First-principles data

According to LDA, Pb2Fe2OS2F2 (I4/mmm, No. 139) (using the Ba2Fe2OS2F2 cell parameters) has a total magnetic moment per atom of 0.87 μ_B/atom.
At the PBEsol level, hexagonal Fe3Sn ((0001)-plane biaxial strain: +2.4%) shows a total magnetic moment per atom of 1.69 μ_B/atom. Experimentally, unstrained Fe3Sn (P63/mmc) has a saturation moment per atom of 1.7 μB (single crystal, 2 K, SQUID magnetometry).
According to r²SCAN+rVV10, Ba3NiO4 (R-3c, No. 167) (uniaxial strain ε = +1.2% along [11-20]) has a total magnetic moment per atom of 0.25 μ_B/atom.
At the vdW-DF-cx level, CoPtBr6 (R-3, No. 148) shows a total magnetic moment per atom of 0.38 μ_B/atom.
At the HSE06 level, CoCu2In2 (P3m1) (remark: doubtful) shows a total magnetic moment per atom of 0.37 μ_B/atom.
According to PBEsol, Ni3Zn3Si (R-3m) (on the lattice of Ni3Zn3Ga) has a total magnetic moment per atom of 0.00 μ_B/atom.
At the MGGAC level, L12 Ni3Pd shows a total magnetic moment per atom of 0.67 μ_B/atom. In experiments on Ni0.75Pd0.25 (alloy, Fm-3m), the saturation moment per atom is 0.59 μB.
According to PBEsol, Fe3PbSi2 (P-6m2, No. 187) has a total magnetic moment per atom of 0.69 μ_B/atom.
At the TM level, B2 MnPd ((001)-plane biaxial strain: +2.4%) (remark: not the ground state) shows a total magnetic moment per atom of 2.23 μ_B/atom.
At the LDA level, TiAs (P-6m2, No. 187) shows a total magnetic moment per atom of 0.32 μ_B/atom.
According to rVV10, Fe4Co5 (I4/mmm, No. 139) (using the Fe4Pd5 cell parameters) has a total magnetic moment per atom of 2.11 μ_B/atom.
According to PBEsol+D3(BJ)+U, Ca2EuLa3Zn3In3 (Imm2, No. 44) has a total magnetic moment per atom of 0.61 μ_B/atom.